When CdMnS2 in R-3m is calculated with MACE-MPA-0 (machine-learned potential), the volume per atom is 19.4 A^3/atom.

We ran DFT (PBEsol) on H6SnZn in #166 (at 20 GPa) and found that its density of states within about 0.2 eV of the Fermi energy is 0.149 states/eV per atom.

We ran r2SCAN+D3(BJ) on AlB2N2P in #8 (+0.5% biaxial strain in the (001) plane) and found that its E_strain is 0.384 meV/atom and its mean in-plane stress (negative in compression) is 1.127 GPa.

We ran DFT (PBEsol) on MgMn6Sn6 in #191 (-0.5% biaxial strain in the (0001) plane) and found that its net magnetization is 1.02 μ_B/atom.

We ran DFT-LDA on hexagonal Mg2Ni in P6222 (-1% uniaxial strain along [0001]) and found that its length of lattice vector a is 5.089 Å, its unit-cell edge length c is 12.78 Å, its ρ is 3.732 g/cm^3, its nearest-neighbor distance averaged over all atoms is 2.581 Å, its shortest Ni–X distance (X in the first shell) is 2.544 Å and its maximum first-shell Ni–neighbour separation r_max is 2.624 Å. Measurements on unstrained Mg2Ni (Mg2Ni type, P6222) find a density of 3.46 g/cm³. Measurements on unstrained Mg2Ni (P6222) find a = 5.198, c = 13.21 Å (diffraction).

We ran DFT (PBE) on InN6Sc4Y in #5 and found that its harmonic mean of the directional hole effective masses is 0.455 m_0, its modulus of rigidity (Hill average) is 124.8 GPa and its Young's modulus (Voigt–Reuss–Hill average) is 304.7 GPa.

When Cl6Cs2PbSn in #123 (+2% biaxial strain in the (001) plane) is calculated with DFT (PBE), the harmonic mean of the directional hole effective masses is 0.161 m_0, the E_strain is 5.868 meV/atom and the mean in-plane stress (negative in compression) is 1.229 GPa.

When Bi3In5 in #140 (at 2 GPa) is calculated with DFT (r2SCAN), the length of lattice vector a is 8.324 Å, the unit-cell edge length c is 12.82 Å, the ρ is 8.983 g/cm^3, the nearest-neighbor distance averaged over all atoms is 3.165 Å, the shortest In–X distance (X in the first shell) is 3.144 Å and the maximum first-shell In–neighbour separation r_max is 3.839 Å. Measurements on Bi3In5 (I4/mcm) at ambient pressure find a = 8.544, c = 12.68 Å (X-ray powder diffraction).

When Ca2O6TiV in #123 is calculated with HSE03 (remark: doubtful), the maximum local spin moment is 0.780 Bohr magnetons.

When NaLiTaNbO6 in R3 (+3.6% biaxial strain in the (0001) plane, other dimensions held) is calculated with DFT (PBE) (remark: doubtful), the harmonic mean of the directional hole effective masses is 2.624 m_0.

We ran DFT (PBEsol) on GaIn2N3 in #156 (-3% biaxial strain in the (0001) plane) and found that its volume per atom is 13.5 A^3/atom.

When rock-salt LaS is calculated with PET-OMAD-S (machine-learned potential), the compression modulus is 102 GPa. When it is measured, the bulk modulus is 89 GPa.

When O4TaY in #4 is calculated with SevenNet-0+D3(BJ) (machine-learned potential), the volume per atom is 12.0 A^3/atom. As measured, O4TaY (P2/c) has a volume of 12.21 Å³/atom (diffraction).

We ran PBE0@PBE on 14H-SiC in P3m1 and found that its theoretical E_g is 3.39 eV. As measured, SiC (4H, P63mc) has a band gap of 3.2 eV (300 K).

We ran DFT (PBEsol) on AlLa2O6Ru in #123 (at 3 GPa) and found that its density of states within about 0.2 eV of the Fermi energy is 0.348 states/eV per atom, its spin polarization near the Fermi level is -4.11 % and its maximum local spin moment is 0.128 Bohr magnetons.

When InGaO3 in R3c (+4.5% uniaxial strain along [0001]) is calculated with DFT (PBEsol), the length of lattice vector a is 5.213 Å, the unit-cell edge length c is 14.42 Å, the ρ is 6.825 g/cm^3, the nearest-neighbor distance averaged over all atoms is 1.983 Å, the shortest Ga–X distance (X in the first shell) is 1.948 Å and the maximum first-shell Ga–neighbour separation r_max is 2.141 Å.

When CoZn in #187 is calculated with DFT (PBE), the net magnetization is 0.67 μ_B/atom.

We ran revPBE+SOC on a two-dimensional structure of Sb2Se2Te (remark: doubtful) and found that its ionization energy is 5.27 eV.

We ran SevenNet-0 (machine-learned potential) on AgAu3CuIn in #187 (at 2.5 GPa) and found that its volume per atom is 17.5 A^3/atom.

When a two-dimensional structure of MoS2 (+1.2% biaxial strain in its plane) is calculated with DFT (PBE), the ionization energy is 5.85 eV.

When Fe4Ta2O9 in P-3c1 (+1.5% biaxial strain in the (0001) plane) is calculated with revPBE, the density of states within about 0.4 eV of the Fermi energy is 0.515 states/eV per atom, the spin polarization near the Fermi level is -100 % and the maximum local spin moment is 3.616 Bohr magnetons.

We ran WC on Cs4O6TeW in #143 and found that its theoretical min. direct gap is 2.236 eV.

When stannite Cu2GeTe4Zn (+1% biaxial strain in the (001) plane) is calculated with hybrid DFT (HSE06), the theoretical E_g is 0.32 eV.

When Rb2NiF6 in Fm-3m (+3% biaxial strain in the (001) plane, other dimensions held) is calculated with DFT (PBEsol), the E_strain is 2.239 meV/atom and the mean in-plane stress (negative in compression) is 1.209 GPa.